[GGA-PBE] Cd2YNbO6 (Cc, #9): calculated VBM–CBM gap = 2.61 eV
[WC] TaNbNi6 (Pmm2): calculated VBM–CBM gap = 0.00 eV
[rev-vdW-DF2] antimony triiodide (R-3, #148), constrained to the AsI3 lattice: calculated VBM–CBM gap = 1.83 eV [experimental value: unstrained SbI3 (R-3): band gap = 2.1 eV (single crystal, 295 K, optical absorption)]
[r²SCAN] CrTi6C4Al (P-6m2, #187), (0001) biaxial strain, ε = +1%: calculated VBM–CBM gap = 0.00 eV
[RPBE] ScZrTaV (Pmm2): calculated VBM–CBM gap = 0.00 eV
[GW (G0W0 from PBE)] beta-tellurium trioxide, at 5 GPa: calculated VBM–CBM gap = 2.75 eV [experimental value: TeO3 (VF3-type rhombohedral (phase I, beta-TeO3), R-3c) at ambient pressure: band gap = 3.25 eV (powder)]
[HSE06@PBE] wurtzite magnesium telluride (P6_3mc, #186), (0001) biaxial strain, ε = +0.75%: calculated VBM–CBM gap = 3.05 eV [experimental value: unstrained MgTe (β, wurtzite, P63mc): band gap = 3.49 eV (direct)]
[TPSS] PdPBr (P2_12_12_1, #19), (100) biaxial strain, ε = -1.5%: calculated VBM–CBM gap = 0.15 eV
[HSE06@PBE] In8Se5S3 (Cm, #8): calculated VBM–CBM gap = 1.25 eV
[B3PW91] GaInSb2 (P3m1, #156) (remark: doubtful: the run may have ended in a false, metastable or unconverged electronic or spin state): calculated VBM–CBM gap = 0.51 eV [experimental value: Ga0.5In0.5Sb (alloy, F-43m): band gap = 0.34 eV]
[HSE] ZrHf2TiO8 (C222): calculated VBM–CBM gap = 4.49 eV
[HSEsol] Na2H2OSe (Pm, #6), at 12 GPa: calculated VBM–CBM gap = 3.32 eV
[r²SCAN] half-Heusler ErNiSb (F-43m, #216), -2.25% (001) biaxial strain, out-of-plane dimension fixed: calculated VBM–CBM gap = 0.00 eV
[GGA-PBE] CdO (Fm-3m), -0.8% uniaxial strain along [110]: calculated VBM–CBM gap = 0.00 eV [experimental value: unstrained CdO (Fm-3m): optical gap = 2.1 eV (mostly optical data, may exceed electronic gap)]
[GGA-PBEsol] vacancy-ordered double perovskite rubidium hexachlorozirconate (Fm-3m, #225): calculated VBM–CBM gap = 3.58 eV
[GGA-PBE] SnSi4Ge5 (I-4m2), +1.5% biaxial strain in the (001) plane: calculated VBM–CBM gap = 0.23 eV